According to HSE06, BiBeI4 (space group P422) has a calculated E<sub>gap</sub> of 1.2 eV.
At the HSE06 level, BiSc(BO3)2 (space group R32) shows a calculated E<sub>gap</sub> of 5.1 eV.
According to HSE06, tetragonal thallium vanadium fluoride (TlVF<sub>6</sub>) (space group P4<sub>2</sub>/mcm) has a calculated E<sub>gap</sub> of 2.9 eV.
At the r2SCAN level, monoclinic SrCaSi<sub>2</sub>N<sub>4</sub> (space group P2<sub>1</sub>) shows a calculated E<sub>gap</sub> of 4.0 eV.
At the HSE06 level, tetragonal RbHgAsO<sub>4</sub> (space group I-4) shows a calculated E<sub>gap</sub> of 3.3 eV.
At the HSE06 level, monoclinic Li<sub>3</sub>TaO<sub>4</sub> (lithium orthotantalate) (space group P2/c) shows a calculated E<sub>gap</sub> of 6.1 eV. Measurements on Li3TaO4 (alloy, Fm-3m) find a band gap of 4.65 eV.
At the HSE06 level, tetragonal lead mercury fluoride (PbHgF<sub>8</sub>) (space group P4/mbm) shows a calculated E<sub>gap</sub> of 3.4 eV.
According to rev-vdW-DF2, HgBrCl (space group Pnma) has a calculated E<sub>gap</sub> of 2.2 eV.
At the PBEsol level, hexagonal zirconium oxide (Zr<sub>3</sub>O) (space group P6<sub>3</sub>22) shows a calculated E<sub>gap</sub> of 0.0 eV.
According to HSE06, triclinic copper chromium fluoride (CuCrF<sub>6</sub>) (space group P-1) has a calculated E<sub>gap</sub> of 3.1 eV.
According to r2SCAN, KRhF4 (space group Cmcm) has a calculated E<sub>gap</sub> of 0.3 eV.
At the r2SCAN level, monoclinic KLi(N<sub>3</sub>)<sub>2</sub> (space group C2/m) shows a calculated E<sub>gap</sub> of 4.7 eV.